Crystal, Symmetry, System, Method, Remark, Result, experiment
InCd3ScO6, No. 160, "Zn at the In position, on 1 of 4 sublattice sites", DFT (r2SCAN), -, substitution energy 3.06 eV, -
AgPd3Hf2, No. 99, "(110) facet, 4.8 Å thin film", DFT (r2SCAN), -, density of states within about 0.2 eV of the Fermi level 0.603 states/eV per atom, -
InRh4Mg5, No. 123, "(110) facet, 4.4 Å thin film", HISS, -, density of states within about 0.2 eV of the Fermi level 0.459 states/eV per atom, -
AuCo2Hf2, No. 127, "(100) facet, 10.4 Å thin film", DFT (PBEsol), -, computed band gap 0.00 eV, -
PtSTe, C2/m, "neutral O interstitial, 36-atom cell", r²SCAN+D3(BJ), -, density of states within about 0.4 eV of the Fermi level 0.212 states/eV per atom, -
MgCd5Te6, P-4m2, "I substituting for Te (site 1 of 3), 1 in 12", DFT (r2SCAN), -, substitution energy 1.12 eV, -
RhMo4V5, No. 123, "(101) facet, 11.9 Å thin film", r²SCAN+SOC, -, surface energy 3.13 J/m2, -
Co9NbTaTi, No. 38, "neutral Co vacancy (next to 8 Co, 2 Nb and 2 Ta), calculated in a cell of 24 atoms", DFT (r2SCAN), -, mean outward shift of the defect site's first shell of neighbours -0.025 Å; largest shift of a host atom 0.178 Å, -
LaAuPb, Cmc21, "Y substituting for La, 1 in 8", r²SCAN+rVV10, doubtful: it includes the strain energy of another functional's geometry, substitution energy 0.30 eV, -
ZnCuLuAs2, No. 156, -, WC, -, density of states within about 0.2 eV of the Fermi level 0.065 states/eV per atom, -
SnSTe, C2, "neutral H interstitial, 24-atom cell, from the pure elements", DFT (r2SCAN), -, formation energy 0.07 eV, -
GaInPAs, No. 17, "Se at the As position, on 1 of 8 sublattice sites", vdW-DF-C09, doubtful: it includes the strain energy of another functional's geometry, substitution energy 0.16 eV, -
NbVO4, No. 15, "Pb at the vanadium position, on 1 of 4 sublattice sites", DFT (r2SCAN), -, net spin moment of the cell 5 μB; largest spin moment on one atom 1.561 μB, -
In2Ga6AsPBi6, Imm2, -, HSE12s, -, computed band gap 0.00 eV, -
MgYAg2, P4/mmm, -, DFT (PBEsol), -, density of states within about 0.4 eV of the Fermi level 0.617 states/eV per atom; shear modulus (Hill average) 26.85 GPa; Young's modulus (Hill average) 71.43 GPa; elastic constant C11 85.93 GPa; elastic constant C12 58.19 GPa; elastic constant C13 60.04 GPa, -
H4MnO2Br2, No. 12, "neutral Br vacancy, calculated in a cell of 36 atoms", DFT (PBEsol), not the ground state, net spin moment of the cell 19 μB; largest spin moment on one atom 4.108 μB, -
TiPt2CuAl2, P2/m, "Fe substituting for Pt (12-fold site), 1 in 12", DFT (r2SCAN), doubtful, net spin moment of the cell 3.06 μB, -
silica, No. 1, -, DSH, -, computed widest gap near the Fermi level 11.20 eV; computed gap between filled and empty levels 11.20 eV, SiO2 (phase not stated): band gap 9.0 eV (300 K)
Cu2GdGe2, No. 139, "(100) facet, 6.0 Å thin film", DFT (PBEsol), -, work function 4.17 eV, -
FeNbSe2, No. 14, "Ru at the Fe position, on 1 of 8 sublattice sites", rMS-RPBEl, -, density of states within about 0.4 eV of the Fermi level 0.446 states/eV per atom; spin polarisation near the Fermi level -12.24 %; net spin moment of the cell 14.26 μB; largest spin moment on one atom 2.620 μB, -
NaCl-type tin monoselenide, -, "(110) facet, 8.4 Å thin film", revTPSS, -, ionization energy 4.48 eV, "SnSe (orthorhombic (GeS-type, Pnma)): ionisation energy 4.92 eV ((100) face, XPS secondary cut-off)"
CoIr, No. 141, "(001) facet, 9.3 Å thin film", PET-OMat-S (machine-learned potential), -, surface energy 2.84 J/m2, -
VTiHf2N4, No. 166, "(11-20) facet, 4.6 Å thin film", hybrid DFT (HSE06), -, density of states within about 0.2 eV of the Fermi level 0.396 states/eV per atom, -
CdAg2GeS4, No. 82, -, r²SCAN+D3(BJ), -, computed band gap 1.28 eV, "CdAg2GeS4 (Pna21): optical gap 2.32 eV (at an unstated temperature, by diffuse reflectance spectroscopy)"
CsCu3S2, P-3m1, "neutral Cu-on-S antisite, 36-atom cell", DFT (PBEsol), doubtful, computed widest gap near the Fermi level 0.658 eV, -
ZnVSrF6, No. 149, "(11-20) facet, 10.8 Å thin film", hybrid DFT (HSE06), -, electron affinity 2.27 eV, -
Mn4TaHf3, No. 123, "Nb at the Ta position, on 1 of 4 sublattice sites", DFT (r2SCAN), doubtful: two programs disagree under PBEsol, density of states within about 0.4 eV of the Fermi level 0.885 states/eV per atom; net spin moment of the cell 9.597 μB; largest spin moment on one atom 1.674 μB, -
NiTiBaAs2, -, "thin (100)-oriented layer, thickness ≈ 12 Å, Hf substituted for the outermost Ti", hybrid DFT (HSE06), doubtful, electron affinity 3.45 eV, -
Ga2AlIr2La2, No. 8, -, DFT (PBEsol), -, volume 20.1 Å³/atom, -
indium tantalate, No. 65, "(100) facet, 13.5 Å thin film", r²SCAN+D3(BJ)-ATM, -, electron affinity 6.12 eV, -
scheelite-type lutetium orthovanadate, No. 88, "Dy at the Lu position, with 25% dysprosium", HSE12s, doubtful, computed widest gap near the Fermi level 4.474 eV; computed gap between filled and empty levels 4.474 eV, undoped LuVO4 (I41/amd): band gap 3.79 eV (normal-incidence reflectance maximum)
MgGa2S2Se2, P1, -, DD-RSH-CAM, -, computed band gap 3.80 eV, -